Simulation summary

At the r2SCAN+rVV10 level, Sc5Ti6B10C6 (space group P-3m1) shows an incompressibility of 222 GPa.

According to r2SCAN+rVV10, MgInIO6 (space group P321) has an incompressibility of 152 GPa.

At the DFT-r2SCAN level, Hf3P (space group I-4) shows an incompressibility of 143 GPa.

At the DFT-r2SCAN level, Hf4Ni2O (space group Fd-3m) shows an incompressibility of 166 GPa.

According to DFT-r2SCAN, ZrB3 (space group R-3m) has an incompressibility of 194 GPa.

According to DFT-r2SCAN, V3P (space group I-4) has an incompressibility of 216 GPa.

According to DFT-r2SCAN, Be3Ga8GeSi2B2As16 (space group P1) has an incompressibility of 81 GPa.

At the DFT-r2SCAN level, ScNbBC (space group Cmcm) shows an incompressibility of 203 GPa.

According to DFT-r2SCAN, Ga2Ti7O6 (space group C2/m) has an incompressibility of 179 GPa.

According to DFT-r2SCAN, ZrNb3V8B8C4 (space group Cmmm) has an incompressibility of 282 GPa.

According to DFT-r2SCAN, HfTa3Ni3Al5 (space group Cm) has an incompressibility of 177 GPa.

According to r2SCAN+rVV10, Ba5As3Br (space group P63/mcm) has an incompressibility of 34 GPa.

At the DFT-r2SCAN level, HoB3 (space group Pmc21) shows an incompressibility of 169 GPa.

According to DFT-r2SCAN, Zr3NbO (space group Pm-3m) has an incompressibility of 150 GPa.

At the DFT-r2SCAN level, Ta2Nb10SnC4P7 (space group P-6m2) shows an incompressibility of 206 GPa.

According to DFT-r2SCAN, ScAlO3 perovskite (space group Pnma) has an incompressibility of 229 GPa. In experiments on ScAlO3 (Pnma), the bulk modulus is 218 GPa (isothermal equation of state from diffraction to 5.2 GPa).